First-principles data

compound  space group  method  result  observed
HfMgLi2O4  I-4m2, tetragonal  r2SCANh  calculated bandgap energy 5.1 eV  -
cubic antiperovskite InMn3N  -  DFT-r2SCAN  total magnetic moment per atom 0.7 μ_B/atom  saturation moment per atom = 0.618 μB (perovskite, ferromagnetic, per Mn atom)
NbTeBr3  P2/c, monoclinic  DFT-HSE06  calculated bandgap energy 1.6 eV  -
iron(II) titanate (FeTiO3)  P-1, triclinic  r2SCAN+U+rVV10  density 4.79 g/cm3; energy relative to competing phases -22 meV/atom  FeTiO3 (ilmenite, R-3): density = 4.72 g/cm³ (from specific gravity)
PtIr3Gd2Si4  P-4m2, tetragonal  DFT-r2SCAN  volume per atom 17 Å³ per atom  -
Ba3In2O4Te2  Amm2  r2SCAN+rVV10  volume per atom 25 Å³ per atom  -
PbAl2As2Se  R3m, rhombohedral  DFT-HSE06  calculated minimum direct band gap 1.72 eV  -
CuPS3  C222_1, orthorhombic  HSE06 with spin-orbit coupling  calculated bandgap energy 2.5 eV  CuPS3 (P42/mnm): band gap = 2.2 eV (298 K, UV-vis diffuse reflectance)
ZnIr5Mg2B2  P4/mbm, tetragonal  DFT-PBE  density 13.83 g/cm3; energy relative to competing phases -79 meV/atom; cohesive energy of the solid 5.77 eV per atom; density of states at the Fermi energy 0.36 per eV per atom  -
ScRb2Se2F  P-3m1, trigonal  r2SCAN+rVV10  E_f -2.2 eV per atom  -
Mg2O3H3Cl  Pm, monoclinic  r2SCAN+rVV10  volume per atom 10 Å³ per atom  -
AlPO4·H2O  P1  DD-r2SCANH  excess of the smallest direct bandgap over the fundamental bandgap at the DD-r2SCANH level 0.01 eV  -